Q: What does HSE06@PBE give for lead orthosilicate (Pb2SiO4) [I4/mmm]?
A: The computed minimum vertical band gap is 3.281 eV.

Task: estimate the DFT (LDA) result for germanium monosulfide (GeS) [P63/mmc].
Answer: electronic density of states near the Fermi level (within about 0.2 eV) 0.172 states/eV per atom, mean carrier speed at the Fermi energy 7.128 10⁵ m/s and energy relative to the Cmcm phase 92.84 meV/atom

Q: What does DFT-PBEsol give for antifluorite sodium selenide (+2% (110) biaxial strain, out-of-plane dimension fixed)?
A: The effective mass of electrons is 0.23 m_0.

Q: What does DFT-PBE give for Zr2Ti3N5 [R-3m]?
A: The electronic density of states near the Fermi level (within about 0.2 eV) is 0.393 states/eV per atom.

In experiments on MgZn3Te4 (alloy, F-43m), the band gap is 2.4 eV (UV-vis-NIR transmittance).
Q: What does DFT-PBE give for MgZn3Te4 [Pm]?
A: The computed minimum vertical band gap is 1.264 eV.

Q: What does DFT (LDA) give for Mg2Bi [P-6m2]?
A: The volume is 25.2 Å^3/atom.

Q: What does PET-OMat-S (machine-learned potential) give for TaAl [P4/mmm] (+2% uniaxial strain parallel to [001])?
A: The wavenumber of the lowest-lying optical phonon at the Brillouin zone centre (negative if imaginary) is 208.2 cm⁻¹.

Q: What does PET-MAD-S 1.6 (machine-learned potential) give for InAl [R-3m]?
A: The wavenumber of the lowest-lying optical phonon at the Brillouin zone centre (negative if imaginary) is 57.43 cm⁻¹.

Task: estimate the RPBE result for BiTaN2Cl2 [Cmmm].
Answer: volume 19.7 Å^3/atom

Q: What does DFT-PBEsol give for Cu2AuIn2 [P3m1] (under biaxial strain of -2% in the (10-10) plane)?
A: The volume is 17.2 Å^3/atom.

Q: What does DFT-PBE give for Ta2Nb2CN3 [P3m1] (+1.5% biaxial strain in the (0001) plane)?
A: The out-of-plane strain normal to (0001) is -0.761 %.

Q: What does DFT-PBEsol give for a sheet of MoTe4Br (+2% uniaxial strain in its plane, at right angles to a shortest lattice vector, other dimensions held)?
A: The strain energy E_s is -0.310 meV/atom and the in-plane uniaxial stress (+ tensile, − compressive) is 0.076 N/m.